Calculated properties

According to DFT (PBEsol), ε-Ti2N [P42/mnm] has an elastic constant C33 of 458.4 GPa, an elastic constant C44 of 148.4 GPa, a Poisson's ratio (Hill average) of 0.258, a longitudinal speed of sound in a polycrystal of 8.757 km/s, a transverse speed of sound in a polycrystal of 5.003 km/s and an elastic Debye temperature of 722.0 K.
At the r2SCAN meta-GGA level, C54 titanium disilicide (at 12 GPa) shows a density of states within about 0.2 eV of the Fermi level of 0.322 states/eV per atom.
According to DFT (PBEsol), Ta3MoC2 [P3m1] has a volume of 13 Å³/atom.
According to DFT (PBEsol), fluorite-type PtAl2 [Fm-3m] (+3% biaxial strain in the (110) plane) has a lowest optical phonon at the zone centre (negative if imaginary) of 217.7 cm⁻¹, an electron-phonon coupling constant λ of 0.444 and an electrons' mean free path at 300 K of 12.31 nm.
At the PET-OMAD-S (machine-learned potential) level, Ba2AsCl [R-3m] shows a lowest optical phonon at the zone centre (negative if imaginary) of 72.36 cm⁻¹.
At the DFT (PBEsol) level, ScAgS2 [P3m1] shows an elastic Debye temperature of 271.4 K.
At the DFT-LDA level, AlB2-type molybdenum diboride (at 10 GPa) (remark: without LO-TO splitting) shows a highest zone-center phonon frequency of 892 cm-1.
At the revPBE level, RuCuTi2 [P4/mmm] shows a density of states within about 0.2 eV of the Fermi level of 0.943 states/eV per atom and a mean Fermi velocity of 2.716 10⁵ m/s.
At the DFT (PBEsol) level, GaInP2 [P3m1] (remark: without LO-TO splitting) shows a highest zone-center phonon frequency of 352 cm-1. Measurements on GaInP2 (alloy, F-43m) find a highest zone-centre phonon of 372 cm⁻¹ (infrared transmission).
At the DFT (PBEsol) level, AlBPSb [P3m1] (remark: doubtful) shows a mean electronic relative permittivity of 10.73 and a long-wavelength refractive index (mean over directions) of 3.275.
According to DFT (PBE), cubic cadmium(II) telluride has a volume of 36 Å³/atom. As measured, it has a volume of 34.01 Å³/atom (diffraction).
At the PBEsol+SOC level, rock-salt scandium monophosphide [Fm-3m] shows a density of states within about 0.2 eV of the Fermi level of 0.129 states/eV per atom.